YAsO4 (I41/amd): calculated and measured properties

Lattice constant c. Calculations give 9.842 Å with PBEsol. In the lab it is 6.28 Å (H0_3 type), 6.282 Å (tetragonal) and 6.23 Å (ZrSiO4 type).

Volume. Calculations give 10.95 Å³/atom with PBEsol, 11.24 Å³/atom with SevenNet-0 (machine-learned potential), 10.71 Å³/atom with HSE06 and 10.99 Å³/atom with r2SCAN. Measurements give 12.40 Å³/atom (diffraction).

Density. Calculations give 5.759 g/cm³ with PBEsol. In the lab it is 4.85 g/cm³ (chernovite (zircon type)), 4.866 g/cm³ (chernovite, single crystal, calculated from X-ray cell) and 4.87 g/cm³ (chernovite).

Highest zone-center phonon (calculated without LO-TO splitting). Calculations give 679.2 cm⁻¹ with r2SCAN, 642.4 cm⁻¹ with PBEsol and 630.5 cm⁻¹ with SevenNet-0 (machine-learned potential). Experiment gives 888 cm⁻¹ (powder, Raman) and 896 cm⁻¹ (Raman).

Lattice constant a. Calculations give 5.167 Å with PBEsol. In the lab it is 6.89 Å (diffraction).